Simulation summary

YLuAl2O6 (I-42m); r²SCAN (remark: doubtful: it includes the strain energy of another functional's geometry); formation enthalpy: -3.65 eV atom⁻¹
BiSbSe2Te (R3m); HSE; calculated lowest direct band-gap energy E_dir: 0.695 eV; vs experiment: BiSbSe2Te (alloy, R-3m): band gap = 0.26 eV (5 K, onset of infrared transmittance)
Al3As2P (P3m1); GGA-PBEsol; electron effective mass m*: 0.32 m_e
SnPtS3Se (P3m1); vdW-DF-C09; lowest optical phonon frequency at Γ (imaginary shown as negative): 32.43 cm⁻¹
ZrCrNbN3 (Imm2); GGA-PBE; formation enthalpy: -1.11 eV atom⁻¹
Si5C3 (P-43m); GGA-PBE; unit cell dimension a: 4.667 Å; density: 2.883 g/cm^3; nearest-neighbor distance averaged over all atoms: 1.999 Å
Ta2CrSi6 (C222); GGA-PBEsol; volume per atom: 13.5 Å³/atom
Sc2AsPO8 (I-4m2), +3% uniaxial strain along [100]; GGA-PBE (remark: doubtful); electron effective mass m*: 0.90 m_e